DFT results

crystal; space group; functional; remark; result; expt.
Cr5Ge; I4/mmm, no. 139; r²SCAN; -; "largest atomic moment 2.75 μB; magnetisation 0.30 T; size of the spin polarisation at Fermi level 98 %"; -
MnGa2Si3; Cmmm, no. 65; r²SCAN; the magnetic order is undecided; "largest atomic moment 3.26 μB; magnetisation 0.00 T; size of the spin polarisation at Fermi level 0.00 %; lead of parallel spins over the best other order -17 meV per magnetic atom"; -
VPt2Al3; P212121, no. 19; r²SCAN; -; "largest atomic moment 2.32 μB; magnetisation 0.00 T; size of the spin polarisation at Fermi level 0.00 %; lead of parallel spins over the best other order -46 meV per magnetic atom"; -
Hf2VN4; C2/m, no. 12; r²SCAN; -; "largest atomic moment 0.50 μB; magnetisation 0.00 T; lead of parallel spins over the best other order -16 meV per magnetic atom"; -
MnPtSi2; P21/m, no. 11; GGA-PBEsol; -; "largest atomic moment 0.70 μB; magnetisation 0.00 T; size of the spin polarisation at Fermi level 0.00 %; lead of parallel spins over the best other order -8 meV per magnetic atom"; -
V2AuGe; P1; r²SCAN; -; "largest atomic moment 2.33 μB; magnetisation 0.00 T; size of the spin polarisation at Fermi level 2 %"; -
Mn2TaSi; Fm-3m, no. 225; r²SCAN; -; "largest atomic moment 0.65 μB; magnetisation 0.24 T; size of the spin polarisation at Fermi level 100 %; lead of parallel spins over the best other order 40 meV per magnetic atom"; -
La3Nb2Ge2; Cmmm, no. 65; r²SCAN; the magnetic order is undecided; "largest atomic moment 0.19 μB; magnetisation 0.00 T; size of the spin polarisation at Fermi level 0.00 %; lead of parallel spins over the best other order -1 meV per magnetic atom"; -
CuMnSiO4; F222; r²SCAN+U; -; "largest atomic moment 4.05 μB; magnetisation 0.00 T; lead of parallel spins over the best other order -30 meV per magnetic atom"; -
NbMoMn3P5; Pmc21; r²SCAN+rVV10; the magnetic order is undecided; "largest atomic moment 3.16 μB; magnetisation 0.00 T; size of the spin polarisation at Fermi level 0.00 %; lead of parallel spins over the best other order -2 meV per magnetic atom"; -
MnTaO4; I41md, no. 109; r²SCAN+U; -; "largest atomic moment 3.41 μB; magnetisation 0.69 T; lead of parallel spins over the best other order 14 meV per magnetic atom"; -
Ac2FeAlO6; R-3; r²SCAN+U; -; "largest atomic moment 4.00 μB; magnetisation 0.00 T; lead of parallel spins over the best other order -15 meV per magnetic atom"; -
LaNi2O3(NO2); P-1, no. 2; r²SCAN+U; -; "largest atomic moment 1.67 μB; magnetisation 0.00 T; lead of parallel spins over the best other order -69 meV per magnetic atom"; -
BiCrBPTe6; R-3; r²SCAN+rVV10; -; "largest atomic moment 3.10 μB; magnetisation 0.12 T; lead of parallel spins over the best other order 1 meV per magnetic atom"; -
CuFeSc2O5; P63/mmc; r²SCAN+U; -; "largest atomic moment 3.79 μB; magnetisation 0.00 T; lead of parallel spins over the best other order -236 meV per magnetic atom"; -
Sr3Y2Si3; P21/c; r²SCAN; the magnetic order is undecided; "largest atomic moment 0.07 μB; magnetisation 0.01 T; size of the spin polarisation at Fermi level 47 %"; -
V4MnFe2; C2/m; r²SCAN; -; "largest atomic moment 2.79 μB; magnetisation 0.00 T; size of the spin polarisation at Fermi level 0.00 %"; -
Fe4AlGeO8; Cm, no. 8; r²SCAN; -; "largest atomic moment 3.65 μB; magnetisation 0.00 T; lead of parallel spins over the best other order -5 meV per magnetic atom"; -
Ca2MoCu; Pmma, no. 51; r²SCAN; -; "largest atomic moment 1.04 μB; magnetisation 0.00 T; size of the spin polarisation at Fermi level 0.00 %; lead of parallel spins over the best other order -30 meV per magnetic atom"; -
AcPtPb; P63/mmc; r²SCAN; the magnetic order is undecided; "largest atomic moment 0.12 μB; magnetisation 0.07 T; size of the spin polarisation at Fermi level 11 %; lead of parallel spins over the best other order 3 meV per magnetic atom"; -
VPdCuP2; Pnma, no. 62; r²SCAN+rVV10; the magnetic order is undecided; "largest atomic moment 0.29 μB; magnetisation 0.00 T; size of the spin polarisation at Fermi level 0.00 %; lead of parallel spins over the best other order -1 meV per magnetic atom"; -
VWNi2; P-1, no. 2; r²SCAN; the magnetic order is undecided; "largest atomic moment 0.31 μB; magnetisation 0.01 T"; -
low-temperature 4H-strontium manganite; -; r²SCAN+U; -; "largest atomic moment 2.51 μB; magnetisation 0.00 T; lead of parallel spins over the best other order -59 meV per magnetic atom"; ordered moment = 2.27 μB (4-layer polytype, for Mn, neutron powder diffraction)
Au3IrOF4; P-1, no. 2; r²SCAN; the magnetic order is undecided; "largest atomic moment 0.88 μB; magnetisation 0.15 T; size of the spin polarisation at Fermi level 78 %; lead of parallel spins over the best other order 2 meV per magnetic atom"; -
FeSc3O6; Ibca, no. 73; r²SCAN+U; -; "largest atomic moment 3.99 μB; magnetisation 0.00 T; lead of parallel spins over the best other order -8 meV per magnetic atom"; -
FeGeF7; Imma, no. 74; r²SCAN+U+rVV10; -; "largest atomic moment 4.09 μB; magnetisation 0.00 T; lead of parallel spins over the best other order -44 meV per magnetic atom"; -
BaIr2O6; P-31m, no. 162; r²SCAN; -; "largest atomic moment 0.40 μB; magnetisation 0.00 T; lead of parallel spins over the best other order -13 meV per magnetic atom"; -
Ba10Ir3O18(O2); C2, no. 5; GGA-PBEsol; -; "largest atomic moment 1.02 μB; magnetisation 0.00 T; lead of parallel spins over the best other order -65 meV per magnetic atom"; -
Nb3Fe3H; Fd-3m, no. 227; r²SCAN; -; "largest atomic moment 2.63 μB; magnetisation 0.85 T; size of the spin polarisation at Fermi level 19 %; lead of parallel spins over the best other order 153 meV per magnetic atom"; -
Co3Pd5; P4/mmm, no. 123; r²SCAN; -; "largest atomic moment 2.25 μB; magnetisation 0.84 T; size of the spin polarisation at Fermi level 62 %; lead of parallel spins over the best other order 18 meV per magnetic atom"; -
Ta3O4N; P-1, no. 2; r²SCAN; the magnetic order is undecided; "largest atomic moment 0.14 μB; magnetisation 0.02 T; size of the spin polarisation at Fermi level 32 %"; -
BaNi2TiO6; Cm, no. 8; r²SCAN+U; -; "largest atomic moment 1.68 μB; magnetisation 0.03 T; lead of parallel spins over the best other order -57 meV per magnetic atom"; -